Compound & Symmetry & Case & Method & Result & observed \\
\hline
lutetium orthotantalate (LuTaO4) & P-4m2, no. 115 & under an applied pressure of 15 GPa & DFT-PBEsol & lattice parameter a 3.479 Å; c lattice constant 5.129 Å; density 11.23 g cm⁻³; nearest-neighbor distance averaged over all atoms 2.064 Å; shortest Ta nearest-neighbour distance 2.006 Å; first-shell Ta bond distance (max.) 2.006 Å & LuTaO4 (phase not stated) at ambient pressure: density = 9.75 g/cm³ \\
ordered Hf0.5Zr0.5O2 & P-4m2, no. 115 & uniaxially strained by -1% along [001] & DFT-PBEsol & lattice parameter a 3.573 Å; c lattice constant 5.103 Å; density 8.506 g cm⁻³; nearest-neighbor distance averaged over all atoms 2.071 Å; shortest O nearest-neighbour distance 2.066 Å; first-shell O bond distance (max.) 2.077 Å & - \\
yttrium scandium indium nitride (YSc2InN4) & I4/mmm, no. 139 & - & DFT-PBE & lattice parameter a 4.687 Å; c lattice constant 9.297 Å; density 5.686 g cm⁻³; nearest-neighbor distance averaged over all atoms 2.324 Å; shortest Y nearest-neighbour distance 2.324 Å; first-shell Y bond distance (max.) 2.343 Å & - \\
potassium cobalt molybdenum oxide (KCoMo2O8) & C2/m, no. 12 & - & PBE+U & lattice parameter a 9.892 Å; unit-cell edge length b 5.727 Å; c lattice constant 7.302 Å; conventional unit cell angle β 91.80 deg & - \\
B2 IrAl & Pm-3m & - & DFT-r2SCAN & lattice parameter a 2.994 Å; density 13.56 g cm⁻³; nearest-neighbor distance averaged over all atoms 2.593 Å & a = 2.988 Å (B2, Ir-rich, nominal 49 at.% Al, ingot alloy, XRD), density = 13.709 g/cm³ (X-ray) \\
perite (PbBiO2Cl) & - & (100) in-plane biaxial strain of -2% & DFT-PBEsol & lattice parameter a 5.669 Å; unit-cell edge length b 12.00 Å; c lattice constant 5.457 Å; density 8.653 g cm⁻³; nearest-neighbor distance averaged over all atoms 2.453 Å; shortest Cl nearest-neighbour distance 3.188 Å & PbBiO2Cl (Cmcm): a = 5.627, b = 12.425, c = 5.575 Å (diffraction, on the paper's own axes); unstrained PbBiO2Cl (perite, Cmcm): density = 8.16 g/cm³ \\
AgInAsCl & P3m1, no. 156 & - & DFT-r2SCAN & lattice parameter a 4.286 Å; c lattice constant 7.063 Å; density 4.922 g cm⁻³; nearest-neighbor distance averaged over all atoms 2.556 Å; shortest Ag nearest-neighbour distance 2.512 Å; first-shell Ag bond distance (max.) 2.745 Å & - \\
monoclinic HfO2 & P21/c & +0.75% biaxial strain in the (001) plane & DFT-PBEsol & lattice parameter a 5.116 Å; unit-cell edge length b 5.195 Å; c lattice constant 5.214 Å; density 10.24 g cm⁻³; nearest-neighbor distance averaged over all atoms 2.077 Å; shortest Hf nearest-neighbour distance 2.046 Å & HfO2 (P21/c): a = 5.117, b = 5.175, c = 5.291 Å (on the paper's own axes); unstrained HfO2 (monoclinic, baddeleyite type, P21/c): density = 10.108 g/cm³ (298 K, X-ray density) \\